| Crystal | Symmetry | System | Functional | Remark | Result | observed |
|---|---|---|---|---|---|---|
| Sr2MnVO6 | P4/mmm | - | GGA-PBE | - | volume per atom 11.5 A^3/atom | - |
| WC-type MoN | P-6m2 | - | optB88-vdW | - | DOS at EF 0.557 states/eV per atom; average Fermi velocity 6.208 10⁵ m/s | - |
| Sn2Mo2N5F5 | Pm | +1.5% shear strain between [001] and [010] | GGA-PBEsol | doubtful: the cells may differ in a second way, such as a distortion that only some of them made, so their differences needn't come from the stated change | calculated smallest direct gap 0.934 eV | - |
| SiO2 | Fd-3m | - | revPBE | - | volume per atom 17.3 A^3/atom | volume = 15.04 Å³/atom (diffraction) |
| SrBaHf2O6 | Cmmm | in the SrBaTi2O6 lattice | GGA-PBE | doubtful | reciprocal of the direction-averaged inverse hole effective mass 1.174 mₑ | - |
| KNbO3 | Pm-3m | - | LDA | - | volume per atom 12.4 A^3/atom | KNbO3 (P4mm): volume = 12.98 Å³/atom (diffraction) |
| trigonal Te | P3121 | under uniaxial strain of +1.5% in the [11-20] direction | r2SCAN+D3(BJ) | - | volume per atom 34.4 A^3/atom | unstrained Te (P3121): volume = 34.00 Å³/atom (diffraction) |
| ScTiAl2O6 | P-3m1 | - | rSCAN | - | magnetization M 0.10 μB/atom | - |